TaNbV2O10 (Pm)
functional: r2SCAN
hole effective mass mh* harmonically averaged over directions: 2.412 m_0

RbKCd₂F₆ (P4/mmm, #123)
functional: PBEsol
remark: doubtful
hole effective mass mh* harmonically averaged over directions: 0.956 m_0

WS₂ (P6₃/mmc, #194), uniaxial [1-100] strain of -0.75%
functional: GLLB-SC
hole effective mass mh* harmonically averaged over directions: 0.658 m_0
experiment: WS2 (single layer, P63/mmc): hole mass 0.4 m_e (monolayer, film, 110 K, ARPES)

GeZr₂O₆ (C222, #21)
functional: PBE
remark: doubtful
hole effective mass mh* harmonically averaged over directions: 3.264 m_0

CsTlCl₃ (Fm-3m, #225), uniaxial [111] strain of +2%
functional: r2SCAN
hole effective mass mh* harmonically averaged over directions: 0.616 m_0
E(ε) − E(0): 0.336 meV atom⁻¹
σ (uniaxial, tension positive): 0.139 GPa

Sc₂InN₃ (P-3m1, #164), +2% uniaxial deformation along [0001], cell otherwise fixed
functional: LDA
hole effective mass mh* harmonically averaged over directions: 0.399 m_0
E(ε) − E(0): 5.185 meV atom⁻¹
σ (uniaxial, tension positive): 7.922 GPa

Sr₂HfZrO₆ (Amm2, #38)
functional: PBEsol
remark: doubtful
hole effective mass mh* harmonically averaged over directions: 1.311 m_0

Si₅GeN₈ (Pm, #6), uniaxial [010] strain of -2.4%
functional: PBEsol
remark: doubtful
hole effective mass mh* harmonically averaged over directions: 5.896 m_0

Pb4Nb2O9 (P-3m1)
functional: SCAN
hole effective mass mh* harmonically averaged over directions: 1.501 m_0

Cs₂HgCl₄ (P2₁, #4), +0.8% biaxial strain parallel to (010)
functional: PBEsol
remark: doubtful
hole effective mass mh* harmonically averaged over directions: 1.399 m_0

PbZrO₂Se (P4/mmm, #123), under 20 GPa pressure
functional: PBEsol
remark: doubtful: the cells may differ in a second way, such as a distortion that only some of them made, so their differences needn't come from the stated change
hole effective mass mh* harmonically averaged over directions: 0.117 m_0

Zn₂SeTe (P3m1, #156), -2% biaxial strain parallel to (10-10)
functional: LDA
remark: doubtful: the gap is so narrow that the bands may be inverted
hole effective mass mh* harmonically averaged over directions: 0.155 m_0

SnGe₃Se₄ (Pm, #6)
functional: rev-vdW-DF2
hole effective mass mh* harmonically averaged over directions: 0.387 m_0

Cd₂SnSiN₄ (Pc, #7), in the unit cell of Zn₂SnSiN₄
functional: LAK
hole effective mass mh* harmonically averaged over directions: 0.792 m_0

beta-TaNO (P2₁/c, #14), uniaxial [100] strain of -0.75%
functional: LDA
hole effective mass mh* harmonically averaged over directions: 1.233 m_0
E(ε) − E(0): 0.689 meV atom⁻¹
σ (uniaxial, tension positive): -2.595 GPa

anatase-type SnO₂
functional: r2SCAN
remark: doubtful
hole effective mass mh* harmonically averaged over directions: 3.399 m_0

Ca4ZnO5 (I4/mmm), +1.6% uniaxial strain along [001]
functional: r2SCAN
hole effective mass mh* harmonically averaged over directions: 1.076 m_0
E(ε) − E(0): 2.073 meV atom⁻¹
σ (uniaxial, tension positive): 3.054 GPa

Cs₅AuSb₂ (R-3m, #166)
functional: PBE
hole effective mass mh* harmonically averaged over directions: 0.782 m_0

Hf₅S₆Se₄ (Cm, #8), -1% biaxial strain parallel to (001)
functional: rev-vdW-DF2
hole effective mass mh* harmonically averaged over directions: 0.524 m_0

PbSrTi₂O₆ (P4mm, #99)
functional: PBE+U
remark: doubtful
hole effective mass mh* harmonically averaged over directions: 1.496 m_0

Zn6S5Se (P3m1)
functional: PBEsol
hole effective mass mh* harmonically averaged over directions: 0.403 m_0

cubic LaAlO3 (Pm-3m), +1% uniaxial strain along [110]
functional: PBEsol
remark: doubtful
hole effective mass mh* harmonically averaged over directions: 0.885 m_0

Lu2PCl2Br (P2/m)
functional: rev-vdW-DF2
hole effective mass mh* harmonically averaged over directions: 2.219 m_0

Ge₃SiO₈ (P2/m, #10), +2.4% biaxial strain parallel to (010)
functional: PBE+D3(BJ)
hole effective mass mh* harmonically averaged over directions: 1.401 m_0